Computed values

[BLYP] MgZn4 [I4/m], lattice fixed to that of MgAl4: density of electronic states g(E) within roughly 0.2 eV on either side of the Fermi level = 0.385 states/eV per atom
[r²SCAN+SOC] Ti3LiAl2 [Cmmm]: density of electronic states g(E) within roughly 0.2 eV on either side of the Fermi level = 0.929 states/eV per atom
[DFT-HSE06] tetragonal molybdenum monoboride, (100) plane strained biaxially by -0.8%: density of electronic states g(E) within roughly 0.2 eV on either side of the Fermi level = 0.253 states/eV per atom, energy relative to the unstrained structure = 2.883 meV atom⁻¹, average in-plane stress (tensile positive) = -5.514 GPa
[DFT-r2SCAN] TiCu2Sn [P4/mmm]: density of electronic states g(E) within roughly 0.2 eV on either side of the Fermi level = 0.683 states/eV per atom, mean Fermi velocity ⟨vF⟩ = 3.490 10⁵ m/s, unscreened plasma energy averaged over polarisation directions = 4.242 eV, basal-plane Drude plasma energy ħω_p = 4.160 eV, unscreened plasma frequency along c = 4.400 eV, mean ρ0 × λ over crystal directions = 10.95 10⁻¹⁶ Ω m²
[DFT-HSE06] SnPt3Ge2 [P6/mmm] (remark: doubtful): density of electronic states g(E) within roughly 0.2 eV on either side of the Fermi level = 0.300 states/eV per atom
[GAM] Cd2HgCu2S5 [R3m]: density of electronic states g(E) within roughly 0.2 eV on either side of the Fermi level = 0.678 states/eV per atom
[DFT-r2SCAN] Sc3Pt2 [P-3m1]: density of electronic states g(E) within roughly 0.2 eV on either side of the Fermi level = 0.491 states/eV per atom
[r²SCAN+SOC] hexagonal tungsten monocarbide [P-6m2], (11-20) plane strained biaxially by -1.5%: density of electronic states g(E) within roughly 0.2 eV on either side of the Fermi level = 0.137 states/eV per atom, energy relative to the unstrained structure = 13.87 meV atom⁻¹, average in-plane stress (tensile positive) = -14.45 GPa
[DFT-HSE06] Ti3Ru4Cu [Pmmm], lattice fixed to that of Ti3Ru4Al: density of electronic states g(E) within roughly 0.2 eV on either side of the Fermi level = 0.479 states/eV per atom
[HISS] Ti3Cu4 [I4/mmm], ε_[001] = -0.5%, uniaxial: density of electronic states g(E) within roughly 0.2 eV on either side of the Fermi level = 0.305 states/eV per atom, spin polarization around the Fermi energy = 4.79 %, largest single-site spin moment (m_max) = 0.689 μ_B, energy relative to the unstrained structure = 0.168 meV atom⁻¹, uniaxial stress σ (positive in tension) = -0.741 GPa [observed: unstrained Ti3Cu4 (I4/mmm): ordered moment 0.17 μB (single crystal, for Ti, 5 K, single-crystal neutron diffraction)]
[DFT-PBEsol] MgLa2Al [Fm-3m], lattice fixed to that of MgY2Al: density of electronic states g(E) within roughly 0.2 eV on either side of the Fermi level = 0.684 states/eV per atom, mean Fermi velocity ⟨vF⟩ = 3.772 10⁵ m/s
[vdW-DF-cx] NbF4 [I4/mmm], +2% uniaxial strain along [100]: density of electronic states g(E) within roughly 0.2 eV on either side of the Fermi level = 0.661 states/eV per atom, energy relative to the unstrained structure = 4.411 meV atom⁻¹, uniaxial stress σ (positive in tension) = 5.053 GPa
[DFT-PBEsol] SrScIr4 [F-43m], lattice fixed to that of SrYIr4: density of electronic states g(E) within roughly 0.2 eV on either side of the Fermi level = 0.931 states/eV per atom
[DFT-r2SCAN] Sr2Ag2CoO2S2 [I4/mmm]: density of electronic states g(E) within roughly 0.2 eV on either side of the Fermi level = 0.083 states/eV per atom, spin polarization around the Fermi energy = -36.40 %, isotropic shear modulus μ (Hill approximation) = 42.43 GPa, modulus of elasticity (Hill average) = 108.2 GPa, elastic stiffness coefficient c11 = 161.6 GPa, elastic stiffness coefficient c12 = 74.88 GPa
[BLYP] ditungsten nitride (W2N) [P6_3/mmc], ε_biax = +1.6% in the (0001) plane, all other strains zero: density of electronic states g(E) within roughly 0.2 eV on either side of the Fermi level = 0.750 states/eV per atom, energy relative to the unstrained structure = 14.48 meV atom⁻¹, average in-plane stress (tensile positive) = 10.98 GPa
[DFT (LDA)] Nb4CN3 [P-3m1]: density of electronic states g(E) within roughly 0.2 eV on either side of the Fermi level = 0.310 states/eV per atom
[OFR2] La2IrPd [Amm2]: density of electronic states g(E) within roughly 0.2 eV on either side of the Fermi level = 0.572 states/eV per atom, mean Fermi velocity ⟨vF⟩ = 5.242 10⁵ m/s
[DFT-r2SCAN] Ti6CO2 [P-31m]: density of electronic states g(E) within roughly 0.2 eV on either side of the Fermi level = 0.748 states/eV per atom
[DFT-HSE06] B19 TiAu martensite, (100) plane strained biaxially by -3%: density of electronic states g(E) within roughly 0.2 eV on either side of the Fermi level = 0.505 states/eV per atom, spin polarization around the Fermi energy = -12.63 %, largest single-site spin moment (m_max) = 1.090 μ_B, energy relative to the unstrained structure = 31.37 meV atom⁻¹, average in-plane stress (tensile positive) = -10.59 GPa [observed: TiAu (Pmma): ordered moment 0.15 μB (for Ti, at 2 K, by neutron diffraction, on a polycrystal)]
[revTPSS] PtSiP2 [P-4m2]: density of electronic states g(E) within roughly 0.2 eV on either side of the Fermi level = 0.264 states/eV per atom, mean Fermi velocity ⟨vF⟩ = 6.151 10⁵ m/s
[r²SCAN+SOC] Ta2GaC [R3m]: density of electronic states g(E) within roughly 0.2 eV on either side of the Fermi level = 0.347 states/eV per atom, mean Fermi velocity ⟨vF⟩ = 5.228 10⁵ m/s
[rSCAN] Zr3SiSe [Cmcm]: density of electronic states g(E) within roughly 0.2 eV on either side of the Fermi level = 0.473 states/eV per atom
[DFT-HSE06] ScIrCoIn [F-43m]: density of electronic states g(E) within roughly 0.2 eV on either side of the Fermi level = 0.144 states/eV per atom
[DFT-r2SCAN] BaPdZn2 [R3m]: density of electronic states g(E) within roughly 0.2 eV on either side of the Fermi level = 0.556 states/eV per atom, mean Fermi velocity ⟨vF⟩ = 5.418 10⁵ m/s, unscreened plasma energy averaged over polarisation directions = 5.030 eV, basal-plane Drude plasma energy ħω_p = 5.703 eV, unscreened plasma frequency along c = 3.292 eV, mean ρ0 × λ over crystal directions = 13.66 10⁻¹⁶ Ω m²